First-principles data

Within PET-OMat-S+D3(BJ) (machine-learned potential), hexagonal PbZnTe₂ (space group No. 186) (remark: without LO-TO splitting) is found to have a highest phonon wavenumber at q = 0 (without LO–TO splitting) of 203 cm^-1.
V_{Ge} (q = 0) (site 2 of 3) in trigonal Si₂CGe (space group No. 156) (pure-element reservoirs, 36-atom supercell) was studied in PBEsol (remark: doubtful), where its E_f equals -2.5 eV.
The (100) surface of YNi2Si2 (space group I4/mmm) (3.9 Å film) was studied in PBE (remark: doubtful: it includes the strain energy of another functional's geometry), where its surface formation energy equals 1.8 J/m2.
Within PBE, O_{N} (site 5 of 8) in monoclinic ordered Si₀.₅Ge₂.₅N₄ (space group No. 6) (doped with 6.25% oxygen) is found to have a calculated widest gap in the density of states around EF of 1.603 eV and a calculated energy of the lowest unoccupied state relative to the highest occupied state of 0.000 eV.
Within LDA, V2RuCoGe2 (space group Pmn21) (remark: doubtful: it includes the strain energy of another functional's geometry) is found to have an E_f of -0.3 eV per atom.
Within PBE, Se_{As} in rhombohedral InAlAsSb (space group No. 160) (doped with 14.3% selenium) is found to have a density of states N(E) averaged over approximately EF ± 0.4 eV of 0.434 states/eV per atom.
Within r2SCAN, a neutral N vacancy in InGaAl2N4 (space group P-42m) (32-atom cell) is found to have an average nearest-neighbor outward relaxation at the defect site of -0.012 Å and a maximum host-atom displacement Δr_max of 0.410 Å.
A sheet of monoclinic thorium tritelluride (ThTe₃) (space group No. 11) (2 monolayers) was studied in LDA, where its calculated direct band gap equals 0.698 eV.
Within r2SCAN, the (0 1 0) surface of orthorhombic Zr₂Ti₂VN₅ (space group No. 44) (slab thickness = 6.5 Å) is found to have a magnetic moment of 0.1 Bohr magnetons per atom.
The (10-10) surface of TiCrSe2 (space group P-3m1) (9.5 Å film) was studied in PBE, where its magnetic moment equals 1.0 Bohr magnetons per atom.
In experiments on GeS (Pnma), the band gap is 1.6 eV (nanostructure, 60 layers, absorption edge). Within HSE06@PBE, a sheet of orthorhombic GeS (space group Pnma) (3 layers) is found to have a calculated band gap of 2.0 eV.
Within PBE, InAl2P3 (space group P3m1) is found to have a calculated band gap of 1.3 eV.
A sheet of BiSb₃Se₂Te₃S was studied in PBEsol, where its mixing energy relative to isostructural BiSb₃Se₂Te₄ and BiSb₃Se₂S₄ sheets equals 7.951 meV/atom.
Within SevenNet-0+D3(BJ) (machine-learned potential), a sheet of monoclinic BiSb₃Te₆ (space group No. 8) (2 monolayers) is found to have a cleavage energy Ecl of 0.4 J/m2.
P_{S} in a sheet of tantalum disulfide (TaS₂) (substitution level 1/24) was studied in PET-OMAD-S (machine-learned potential), where its substitution energy equals 1.6 eV.
The (1 1 0) surface of tetragonal TiNbC₂ (space group No. 123) (slab thickness = 8.8 Å) was studied in PBEsol, where its density of states N(E) averaged over approximately EF ± 0.2 eV equals 0.247 states/eV per atom.
rhombohedral PbSnSSe (space group No. 160) was studied in PBE, where its lattice constant a equals 4.265 Å, its c-axis length equals 21.02 Å, its crystal density equals 6.573 g cm⁻³, its mean nearest-neighbour distance equals 2.953 Å and its minimum nearest-neighbour distance equals 2.941 Å.
A sheet of rhombohedral Hf₃S₅Te (space group No. 146) (2 monolayers) was studied in HSE06@PBE (remark: doubtful), where its VBM depth below vacuum equals 6.1 eV.
Within PBE, a (11-20) film of GaAl2Sb3 (about 9 Å thick ({110} on the underlying cubic axes), with Bi for the outermost Sb) is found to have a VBM depth below vacuum of 4.3 eV.
Within PBE, the (1 1 0) surface of Heusler TiFe₂Sn (slab thickness = 6.3 Å) (remark: doubtful) is found to have an E_vac − EF of 4.4 eV.
As measured, bulk PbS0.5Se0.5 (alloy, Fm-3m) has a band gap of 0.33 eV (300 K). The (1 1 0) surface of tetragonal ordered PbS₀.₅Se₀.₅ (space group No. 123) (slab thickness = 9.0 Å) was studied in PBEsol, where its calculated band gap equals 0.6 eV.
Within PBE, the (1 0 0) surface of orthorhombic platinum monogermanide (slab thickness = 8.7 Å) is found to have an E_vac − EF of 4.8 eV.
V_{Se} (q = 0) in hexagonal InGaSSe (space group No. 187) (pure-element reservoirs, 32-atom supercell) was studied in PBEsol+D3(BJ) (remark: doubtful: it includes the strain energy of another functional's geometry), where its E_f equals 1.9 eV.
Within PBE, the (0 1 0) surface of orthorhombic Hf₂ZrCN₂ (space group No. 44) (slab thickness = 9.2 Å) is found to have an E_vac − EF of 2.5 eV.